{"formula": "hexagonal MoWTa2P4(11-20) surface", "sg": "P-6m2, #187", "case": "film thickness 4.9 Å", "xc": "GGA-PBEsol", "average DOS within approximately ±0.2 eV of the Fermi level [states/eV per atom]": 0.625}
{"formula": "monoclinic ZnCsI3(110) surface", "sg": "C2/m, #12", "case": "film thickness 8.2 Å", "xc": "HSE06 hybrid DFT", "VBM depth below vacuum [eV]": 6.68}
{"formula": "GaBr2", "case": "(001)-cut slab, with a thickness of about 10 Å", "xc": "rev-vdW-DF2", "E_vac − E_CBM [eV]": 3.96}
{"formula": "monoclinic Al2GaPSb2(010) surface", "sg": "Cm, #8", "case": "film thickness 10.5 Å", "xc": "HSE06 hybrid DFT", "VBM depth below vacuum [eV]": 5.39}
{"formula": "epsilon-FeSi(001) surface", "case": "film thickness 6.6 Å", "lab value": "bulk FeSi (B20 cubic chiral, P213): band gap 0.06 eV (single crystal, electrical resistivity)", "xc": "r2SCAN meta-GGA", "theoretical bandgap energy [eV]": 0.00}
{"formula": "Zr2GaN", "sg": "P63/mmc", "case": "neutral Ga vacancy, 32-atom cell", "xc": "r2SCAN meta-GGA", "average DOS within approximately ±0.4 eV of the Fermi level [states/eV per atom]": 0.404}
{"formula": "hexagonal In3CuIr2Mg3", "sg": "P-62m, #189", "xc": "GGA-PBEsol", "average DOS within approximately ±0.4 eV of the Fermi level [states/eV per atom]": 0.406}
{"formula": "hexagonal ZnSc6Sb2", "sg": "P-62m, #189", "case": "neutral Zn-on-Sb antisite (Zn(Sb)), 27-atom simulation cell", "xc": "r2SCAN meta-GGA", "average outward displacement of the defect's nearest neighbors [Å]": -0.039, "maximum displacement of a host atom from its unrelaxed position [Å]": 0.090}
{"formula": "NaCl-type BiGd(001) surface", "case": "film thickness 12.6 Å", "xc": "r2SCAN meta-GGA", "net magnetization [μB per atom]": 3.50}
{"formula": "RhPd3As8", "sg": "R-3", "case": "(0001) surface, 10.4 Å film", "xc": "r2SCAN meta-GGA", "remark": "doubtful: the cells may differ in a second way, such as a distortion that only some of them made, so their differences needn't come from the stated change", "E_vac − E_F [eV]": 4.88}
{"formula": "trigonal Mo2Nb(10-10) surface", "sg": "P-3m1, #164", "case": "film thickness 15.5 Å", "xc": "GGA-PBEsol", "theoretical bandgap energy [eV]": 0.00}
{"formula": "trigonal Mo4W2Nb3", "sg": "P-3m1, #164", "xc": "r2SCAN meta-GGA", "lattice parameter along the a axis [Å]": 4.512, "c [Å]": 8.346}
{"formula": "TaNb14Rh", "sg": "P4/mmm", "case": "neutral Ta-on-Nb antisite (site 4 of 5), 32-atom cell, from the pure elements", "xc": "r2SCAN meta-GGA", "defect formation enthalpy ΔH_f [eV]": 0.10}
{"formula": "rhombohedral LaFBrI", "sg": "R3m, #160", "xc": "PBE0", "theoretical widest band gap in the vicinity of the Fermi level [eV]": 4.802, "theoretical HOMO-LUMO gap [eV]": 4.802}
{"formula": "ScAlN2", "sg": "Pm", "case": "Si substituting for Al (site 3 of 4), 1 in 8", "xc": "DFT-LDA", "theoretical widest band gap in the vicinity of the Fermi level [eV]": 2.372, "theoretical HOMO-LUMO gap [eV]": 0.000}
{"formula": "tetragonal Pd4SrSi4(100) surface", "sg": "I4/m, #87", "case": "film thickness 8.3 Å", "xc": "HISS", "theoretical bandgap energy [eV]": 0.00}
{"formula": "orthorhombic Tl3FrI4", "sg": "Cmmm, #65", "case": "Pb substituting for Tl (Pb(Tl)) (site 1 of 2), sublattice concentration 1/12", "xc": "HSE06 hybrid DFT", "substitution energy [eV]": 1.86}
{"formula": "tetragonal Ga2Pt9Y", "sg": "P4/mmm, #123", "xc": "r2SCAN meta-GGA", "average DOS within approximately ±0.4 eV of the Fermi level [states/eV per atom]": 0.546}
{"formula": "monoclinic Sn2ZrHf2S10", "sg": "Cm, #8", "case": "neutral Zr-on-Sn antisite (Zr(Sn)) (site 2 of 2), 30-atom simulation cell", "xc": "r2SCAN50+SOC", "theoretical widest band gap in the vicinity of the Fermi level [eV]": 3.618, "theoretical HOMO-LUMO gap [eV]": 3.618}
{"formula": "orthorhombic Zn4STe3", "sg": "Amm2, #38", "case": "Sb substituting for Te (Sb(Te)) (site 1 of 2), sublattice concentration 1/12", "xc": "r2SCAN meta-GGA", "lattice parameter along the a axis [Å]": 4.163, "lattice parameter b [Å]": 8.431, "c [Å]": 11.91, "mean distance between the dopant and its 4 nearest neighbours [Å]": 2.584, "per-atom volume change ΔV/V_0 [%]": -0.269}
{"formula": "Nb3Ge2", "sg": "P4/mbm", "case": "(100) surface, 3.4 Å film", "xc": "optB88-vdW", "average DOS within approximately ±0.2 eV of the Fermi level [states/eV per atom]": 1.129}
{"formula": "AlZrMg", "case": "(10-10)-cut slab, film thickness ~14 Å, plane indexed on the ordered lattice", "xc": "TASK", "remark": "doubtful: the average over energy may be far from the value at the Fermi level itself, and can even change the other way", "average DOS within approximately ±0.2 eV of the Fermi level [states/eV per atom]": 0.668}
{"formula": "trigonal Ga2Rh2Ge", "sg": "P-3m1, #164", "xc": "MACE-MPA-0 (machine-learned potential)", "remark": "without LO-TO splitting", "top zone-centre optical mode [cm-1]": 217}
{"formula": "La2Ag2O5", "sg": "C2/m", "case": "Zn substituting for Ag, 1 in 8", "xc": "r2SCAN meta-GGA", "lattice parameter along the a axis [Å]": 13.15, "lattice parameter b [Å]": 4.208, "c [Å]": 5.257, "mean distance between the dopant and its 4 nearest neighbours [Å]": 2.001, "per-atom volume change ΔV/V_0 [%]": -0.593}